Simulation summary

Task: estimate the PET-OMat-S (machine-learned potential) result for Ru2Al3 (I4/mmm).
Answer: volume 13.8 Å³ per atom

Task: estimate the HSE06 result for Mg3PdGa2Al3 (P-62m).
Answer: formation energy -0.36 eV per atom

Q: What does MACE-MPA-0 (machine-learned potential) give for RbK4CuAs2 (R-3m)?
A: The volume is 32.4 Å³ per atom.

Measurements on unstrained C11H13ClN2O (P-1) find a volume of 9.93 Å³/atom (296 K, diffraction).
Q: What does r2SCAN+D4 give for C11H13ClN2O (P-1) (+0.5% axial strain in the [100] direction)?
A: The volume is 9.5 Å³ per atom.

Q: What does r2SCAN+rVV10 give for PbSnO2 (Pmmn) (in the unit cell of BaSnO2)?
A: The onset of strong absorption (10 per μm) is 1.755 eV, the reflectance at 589 nm is 17.18 %, the refractive index at 589 nm is 2.292, the extinction coefficient at 589 nm is 0.482, the refractive index at 193 nm is 1.800 and the extinction coefficient at 193 nm is 1.244.

Q: What does vdW-DF3-opt2 give for CO2 (Pbcn) (remark: doubtful)?
A: The hole mass (harmonic mean over directions) is 3.496 m_e.

Q: What does MS0 give for InP (Pm-3m)?
A: The density of states within about 0.2 eV of the Fermi level is 0.551 states/eV per atom and the mean Fermi velocity is 9.753 10⁵ m/s.

Q: What does PBEsol give for Fr2KInCl6 (Fm-3m)?
A: The volume is 32.6 Å³ per atom.

Task: estimate the PBEsol result for Mg2MnSe3 (Imm2) (pressure: 1 GPa).
Answer: largest spin moment on one atom 4.231 μB, magnetocrystalline anisotropy (positive for an easy axis) -0.013 meV/atom, magnetocrystalline anisotropy per volume (positive for an easy axis) -0.084 MJ/m³ and orbital moment of the most magnetic element 0.011 μB

Task: estimate the rev-vdW-DF2 result for MnCoSb3 (Cmmm) (in the unit cell of MnCoBi3).
Answer: mean distance to the nearest neighbour 2.636 Å and mean distance from the Sb site to its first shell of neighbours 2.663 Å

Q: What does r²SCAN give for Sc5Au3 (P4/mmm) (remark: without LO-TO splitting)?
A: The highest zone-center phonon frequency is 231 cm⁻¹.

Q: What does PBEsol give for cubic ZnO2?
A: The volume is 9.6 Å³ per atom.

Task: estimate the PBE0 result for InGaAlAs3 (P3m1).
Answer: calculated band gap 1.47 eV

Task: estimate the r²SCAN result for Pd8Li (I4/mmm).
Answer: elastic constant C33 202.6 GPa, elastic constant C44 78.78 GPa, Poisson's ratio (Hill average) 0.350, longitudinal speed of sound in a polycrystal 4.644 km/s, transverse speed of sound in a polycrystal 2.232 km/s and elastic Debye temperature 305.6 K

Experimentally, As (R-3m) has a volume of 21.53 Å³/atom (diffraction).
Q: What does PBEsol+D3 give for As (P42/mnm)?
A: The volume is 19.6 Å³ per atom.

Task: estimate the PBEsol result for Sc3SnN2 (P63/mmc) (remark: without LO-TO splitting).
Answer: highest zone-center phonon frequency 543 cm⁻¹